Simulation summary

InGaAsSb [#160], +0.75% [11-20] uniaxial strain / DFT (PBEsol) / volume 28.5 Å³ per atom
Pb2SnNb3O9 [#123], shear strain of +3% between the [001] and [100] directions / WC / density of states within about 0.4 eV of the Fermi level 0.340 states/eV per atom
InNbO4 (indium niobate) [#65], -1% isotropic strain within the (001) plane / CHGNet 0.3.0 (machine-learned potential) / energy relative to the unstrained cell 1.905 meV/atom / mean in-plane stress, positive in tension -2.426 GPa
B2 ScCd [#221] / SevenNet-l3i5 (machine-learned potential) / formation energy -0.30 eV per atom
Au2InSnSb2 [R3m], +1.5% uniaxial strain along [0001] / RPBE / density of states within about 0.2 eV of the Fermi level 0.458 states/eV per atom
cinnabar-type HgSe [P3221] / rev-vdW-DF2 / volume 26.8 Å³ per atom [experimental value: HgSe (F-43m): volume = 27.98 Å³/atom (diffraction)]
rhombohedral bismuth(III) selenide [#166] / GFN1-xTB (tight binding) / volume 25.7 Å³ per atom [experimental value: volume = 28.38 Å³/atom (diffraction)]
Ca4AsBiO [#107] / DFT (PBE) / formation energy -1.61 eV per atom
Zn7S4Se3 [#160], R3m site ordering, fraction of unlike pairs = 29% / Stillinger-Weber (force field) / lowest optical phonon at the zone centre (negative if imaginary) 34.98 cm⁻¹
ZnScGaO4 [#160] / BLYP (remark: doubtful) / hole mass (harmonic mean over directions) 1.325 m_e
Fe2Co3Ag3 [#99], under uniaxial strain of +1.5% in the [001] direction, other dimensions fixed / DFT (PBEsol) (remark: doubtful) / spin polarisation near the Fermi level -51.19 %
BiSbTe3, two-dimensional structure / DFT (PBEsol) / ionization potential 5.07 eV
W2S3Te [#26], under uniaxial strain of -3.6% in the [100] direction, other dimensions fixed / PBE+D3(BJ) (remark: doubtful) / mean electron effective mass 0.45 electron masses
Ga2AlP3 [#44], shear strain of +2.25% between the [001] and [100] directions / PET-OMAD-S (machine-learned potential) / energy relative to the unstrained cell 1.842 meV/atom / shear stress 1.296 GPa
Ag3In3Bi2 [#6], +2% isotropic strain within the (001) plane / DFT (PBEsol) / volume 23.7 Å³ per atom
PbGe5C2 [#156] / DFT (r2SCAN) / density of states within about 0.4 eV of the Fermi level 0.172 states/eV per atom
GePb3C3Sn [Pmm2] / MACE-MPA-0 (machine-learned potential) / volume 20.7 Å³ per atom
MgCd2S3 [#186] / DFT (PBE) / density 3.811 g/cm³ / mean distance to the nearest neighbour 2.516 Å / lattice constant a 4.149 Å / lattice constant c 20.18 Å / mean distance from the S site to its 4 nearest neighbours 2.536 Å
hexagonal-diamond Ge [P63/mmc], -2.4% biaxial strain in the (10-10) plane / optB86b-vdW / volume 23.1 Å³ per atom [experimental value: unstrained Ge (Fd-3m): volume = 22.63 Å³/atom (298 K, diffraction)]
rhombohedral BiAlO3 [R3c], -0.75% biaxial strain in the (0001) plane / DFT (r2SCAN) / hole mass (harmonic mean over directions) 1.909 m_e / energy relative to the unstrained cell 1.850 meV/atom / mean in-plane stress, positive in tension -3.252 GPa
HgSn3 [P63/mmc] / RPBE (remark: doubtful: the k-mesh, or the interpolation on it, may be too coarse) / density of states within about 0.2 eV of the Fermi level 0.453 states/eV per atom
MnFeCoNi [#25], -0.8% [100] uniaxial strain / DFT (PBEsol) / lattice constant a 2.455 Å / lattice constant b 3.472 Å / lattice constant c 4.931 Å / density 9.025 g/cm³ / mean distance to the nearest neighbour 2.438 Å / shortest distance from Fe to its first shell of neighbours 2.425 Å
SnGeSe2 [Cmc21] / HSE06@PBE (remark: doubtful: the step to a band edge, which was taken from another method's bands, may not hold here) / theoretical smallest direct gap 0.420 eV
GaTe (gallium(II) telluride), two-dimensional structure, uniaxial ε = +0.75% along the shortest lattice translation / rSCAN / electron affinity 3.81 eV
SrSnZr2O6 [#25] / DFT (PBEsol) / formation energy -3.11 eV per atom
Ta6NbC7 [#71] / DFT (r2SCAN) / lattice constant a 3.154 Å / lattice constant b 4.469 Å / lattice constant c 22.10 Å / density 13.46 g/cm³ / mean distance to the nearest neighbour 2.226 Å
InGaAlAs3 [P3m1] / optB88-vdW / volume 25.8 Å³ per atom
wurtzite aluminum antimonide, -0.75% [0001] uniaxial strain / GW (G0W0@PBE) / theoretical band gap 1.47 eV [experimental value: unstrained AlSb (F-43m): band gap = 1.58 eV (indirect)]
Au2GaAl3 [Pmmm], at 3 GPa / PW91 / density of states within about 0.2 eV of the Fermi level 0.383 states/eV per atom
BeGeP2 [#122], +3% [001] uniaxial strain / SCAN / volume 17.8 Å³ per atom
Fe2PtPdNi4 [#38], -1% [001] uniaxial strain / DFT (PBEsol) / density of states within about 0.2 eV of the Fermi level 0.834 states/eV per atom / spin polarisation near the Fermi level -61.61 % / largest spin moment on one atom 2.954 μB / energy relative to the unstrained cell 0.619 meV/atom / uniaxial stress, positive in tension -1.631 GPa
Zn4SSeTe2 [P-42m] / PET-OMat-S+D3(BJ) (machine-learned potential) / elastic constant C44 32.50 GPa / Poisson's ratio (Hill average) 0.309 / longitudinal speed of sound in a polycrystal 4.083 km/s / transverse speed of sound in a polycrystal 2.147 km/s / elastic Debye temperature 246.1 K